Computed values

LaHg2 [P6/mmm], (11-20) surface plane, film 7.5 angstroms in thickness by r2SCAN meta-GGA → DOS near E_F (about ±0.2 eV) 1.056 states/eV per atom
NiAgRuCu2Al5 [Cm] by PET-OMat-S (machine-learned potential) → Θ_D (elastic) 390.8 K
Ta2WMoO11 [R3m], two-dimensional structure, 2-layer stack by TPSS → electron effective mass m* 0.59 m0
CdHgTe2 [Pm], substitutional Ga impurity at the Hg site (site 1 of 3), 1 in every 6 substituted by HSE06 hybrid DFT → substitutional energy 0.50 eV
NaClF2 [R-3m] by HSE06 hybrid DFT (remark: doubtful: it includes the strain energy of another functional's geometry) → ΔH_f -1.62 eV atom⁻¹
thorium(IV) chloride [I41/a], (001) surface plane, film 12.8 angstroms in thickness by HSE06 hybrid DFT → mean NN distance 2.687 Å, vertical distance between the film's topmost and bottommost nuclei 12.68 Å, closest atom–atom distance 2.541 Å
RbLiBr2 [Immm] by r2SCAN+D3(BJ) → volume per atom 30.6 Å³/atom [experiment: RbLiBr2 (Cmcm): volume 31.56 Å³/atom (diffraction)]
KBr2 [C2/m], (010) surface plane, film 9.8 angstroms in thickness by HSEsol → IP 7.03 eV
Na2Li2NpO5 [Cm], (010) surface plane, film 6.7 angstroms in thickness by HSE06 hybrid DFT → theoretical band-gap energy 3.41 eV
BaCaBi [P4/nmm] by PET-OMat-S (machine-learned potential) → Hill shear modulus 12.73 GPa, Young's modulus (Voigt–Reuss–Hill average) 32.12 GPa, elastic stiffness coefficient c11 38.19 GPa, elastic stiffness coefficient c12 13.79 GPa, elastic stiffness coefficient c13 14.40 GPa, elastic stiffness coefficient c33 40.39 GPa
Pd5Al6 [C2/m] by r2SCAN meta-GGA → DOS near E_F (about ±0.4 eV) 0.298 states/eV per atom
ullmannite-type IrBiTe, neutral vacancy on the Ir sublattice, 48 atoms per supercell, pure elements as reference by DFT-LDA (remark: doubtful: it includes the strain energy of another functional's geometry) → formation energy E_f 1.90 eV
CsKMg2SbAs [Imm2] by PET-MAD-S 1.6 (machine-learned potential) → bulk modulus B_0 20 GPa
Mg2Sc2Co [I4/mmm], (101) surface plane, film 12.3 angstroms in thickness by r2SCAN meta-GGA → specific surface energy 1.45 J/m²
orthorhombic UB2C, (001) surface plane, film 4.1 angstroms in thickness by r2SCAN meta-GGA → electron work function 4.48 eV
TiIn [Pmma], (100) surface, 9.7 Å film by r2SCAN meta-GGA → mean NN distance 2.843 Å, vertical distance between the film's topmost and bottommost nuclei 7.652 Å, closest atom–atom distance 2.727 Å
Zn3Ga5 [R-3m], neutral vacancy on the Ga sublattice (next to 6 Ga), gallium-rich, 32 atoms/cell by SG4 (remark: doubtful: it includes the strain energy of another functional's geometry) → formation energy E_f 0.29 eV
RhCu5 [C2/m], (010) surface plane, film 5.4 angstroms in thickness by r2SCAN meta-GGA → electron work function 4.71 eV
TiMnSe4 [C2/m] by HSE06 hybrid DFT → maximum local spin moment 3.719 μB
CaZnF5 [C2/c], substitutional Al impurity at the Zn site, 1 in every 4 substituted by AM05 (remark: doubtful: it includes the strain energy of another functional's geometry) → substitutional energy -7.47 eV
MoB3 [R-3m], Al substituting for B, 1 in 24 by r2SCAN+D3(BJ) → DOS near E_F (about ±0.4 eV) 0.132 states/eV per atom
Ti4InBiN2 [P-6m2], (11-20) surface plane, film 8.0 angstroms in thickness by DFT (PBEsol) → specific surface energy 1.56 J/m²
PdNi [P3m1], (11-20) surface plane, film 5.3 angstroms in thickness by HSE06 hybrid DFT → theoretical band-gap energy 0.00 eV
MnFe2PtNi2 [Pm], substitutional Li impurity at the Ni site (next to 6 Fe, 2 Mn, 3 Ni and 1 Pt), 25% Li doping by HSE06 hybrid DFT → DOS near E_F (about ±0.4 eV) 0.344 states/eV per atom, electron spin polarization in an energy window around E_F -35.71 %, cell spin magnetic moment 23.02 μB, maximum local spin moment 3.983 μB
Zr2Ga [P63/mmc], (10-10) surface, 4.2 Å film by r2SCAN-L → DOS near E_F (about ±0.2 eV) 1.657 states/eV per atom
Fe2AlSi [P4/mmm], (110) surface plane, film 3.9 angstroms in thickness by HSE06 hybrid DFT → electron work function 4.41 eV
Ge7C [Imm2], substitutional Mn impurity at the Ge site (site 5 of 7), 1 in every 28 substituted by r2SCAN meta-GGA (remark: doubtful: the moment doesn't fit the electron count, so bands are partly filled on this k-mesh) → theoretical gap between the highest occupied and lowest unoccupied levels 0.000 eV
LiAc2FeO6 [Fm-3m], neutral Fe-on-Li antisite defect, periodic cell with 40 atoms by DFT (PBEsol) (remark: not the ground state) → theoretical gap between the highest occupied and lowest unoccupied levels 0.000 eV
YSc4 [C2/m], neutral Y-on-Sc antisite defect, yttrium-rich, 30 atoms/cell by DFT (PBEsol) → formation energy E_f 0.12 eV
Sc3Si5 [P31m], substitutional Ga impurity at the Si site (6-fold site), 1 in every 15 substituted by r2SCAN-L → DOS near E_F (about ±0.4 eV) 0.350 states/eV per atom
LaYAgZn [P4mm], neutral vacancy on the Y sublattice, 32 atoms per supercell, pure elements as reference by DFT (PBEsol) → formation energy E_f 2.11 eV
BaMgPdZn [R3m], neutral Pd self-interstitial, 32 atoms per supercell, pure elements as reference by r2SCAN meta-GGA → formation energy E_f -0.13 eV